HSE06@PBE run on BeGa2O4 (P21/m) finished: calculated band gap = 4.38 eV
revTPSS run on CaSrNb2O6 (P4/mmm) finished: calculated band gap = 0.00 eV
r2SCAN+rVV10 run on NbWSi4 (Amm2), ε_biax = +2.4% in the (010) plane finished: calculated band gap = 0.00 eV
AM05 run on SnSi4Ge5 (R3m), ε_biax = -0.5% in the (10-10) plane finished: calculated band gap = 0.00 eV
LDA run on wurtzite MgS (P63mc), started as wurtzite finished: calculated band gap = 3.32 eV
GW (G0W0@PBE) run on wurtzite ZnO (P63mc) finished: calculated band gap = 1.89 eV; vs expt.: band gap 3.4 eV
GGA-PBE run on SnHfSi2O8 (Imm2) finished: calculated band gap = 2.87 eV
PBE0 run on cubic SrF2 (Fm-3m), -2.25% biaxial strain in the (001) plane finished: calculated band gap = 9.88 eV
r²SCAN run on TiSSe, sheet, +2.4% uniaxial strain in its plane, at right angles to a shortest lattice vector finished: calculated band gap = 0.00 eV
HSE06@PBE run on C3Si3N8 (Pm) finished: calculated band gap = 3.75 eV
GGA-PBE run on InGa3P4 (Cm) finished: calculated band gap = 0.90 eV
r²SCAN run on Sn3Ge5 (Pm), pressurized to 1 GPa finished: calculated band gap = 0.00 eV
GFN1-xTB (tight binding) run on marshite (copper(I) iodide), ε_biax = -0.75% in the (111) plane finished: calculated band gap = 2.68 eV; vs expt.: unstrained CuI (sphalerite, F-43m): band gap 3.06 eV (298 K)
HSE run on Pb2HfTiO6 (P4mm) finished: calculated band gap = 3.56 eV
LDA run on In5GaAs6 (P-4m2), pressurized to 1 GPa finished: calculated band gap = 0.00 eV
HSE run on Cd4SSe2Te (Pmm2), +2% uniaxial strain parallel to [010] finished: calculated band gap = 1.14 eV